DFT results

[SevenNet-l3i5 (machine-learned potential)] Sr₃ZrSn₂O₉ [#164]: volume = 14.2 Å³ per atom
[DFT (PBE)] defect chalcopyrite CdAl2S4 [I-4]: volume = 23.3 Å³ per atom [expt.: volume = 22.82 Å³/atom (diffraction)]
[vdW-DF-cx] LaIr3 [R-3m], at 16 GPa: volume = 17.1 Å³ per atom
[DFT (PBE)] FePtPd [P3m1] (remark: not the ground state): volume = 14.5 Å³ per atom
[PET-OMat-S (machine-learned potential)] Sr₂TiIrS₆ [#87], P = 6 GPa: volume = 19.6 Å³ per atom
[Stillinger-Weber (force field)] Hg4S2SeTe [P3m1], P3m1 order with 40% unlike pairs: volume = 27.7 Å³ per atom
[AM05] AgInTe2 [R3m], -1.6% biaxial strain in the (11-20) plane: volume = 26.9 Å³ per atom [expt.: unstrained AgInTe2 (I-42d): volume = 33.02 Å³/atom (diffraction)]
[SevenNet-0 (machine-learned potential)] SnSi₅C₃Ge₃ [#156] (remark: doubtful: it relaxed to a cell whose proportions differ from the given one's by over 8%): volume = 16.3 Å³ per atom
[DFT (PBEsol)] GaAl₂P₂As [#156]: volume = 21.3 Å³ per atom
[PET-OMAD-S (machine-learned potential)] La₂ScAlO₆ [#123], P = 1.5 GPa: volume = 12.1 Å³ per atom
[MACE-MPA-0 (machine-learned potential)] SiTeO₄ [#65]: volume = 11.2 Å³ per atom
[PET-OMat-S (machine-learned potential)] SnSiC2 [P3m1]: volume = 14.3 Å³ per atom